formula	symmetry	theory	result	experiment
chalcopyrite ZnGeP2	I-42d	evGW@r2SCAN	calculated band gap 2.07 eV	band gap 2.0 eV (single crystal, absorption edge and electroreflectance)
Mo2Ir	I4/mmm	r2SCAN meta-GGA	density of states within about 0.2 eV of the Fermi level 0.493 states/eV per atom; mean Fermi velocity 6.060 10⁵ m/s; Drude plasma energy (mean over directions) 6.223 eV; Drude plasma energy (in the basal plane) 6.582 eV; Drude plasma energy (along c) 5.434 eV; resistivity times mean free path, ρλ (mean over directions) 9.321 10⁻¹⁶ Ω m²	-
CdInSbS	R3m	PET-OMAD-S (machine-learned potential)	shear modulus (Hill average) 18.74 GPa; Young's modulus (Hill average) 49.55 GPa; elastic constant C11 75.33 GPa; elastic constant C12 31.29 GPa; elastic constant C13 30.43 GPa; elastic constant C33 83.87 GPa	-
La2PtGe	Amm2	HISS	volume 26.5 Å³ per atom	-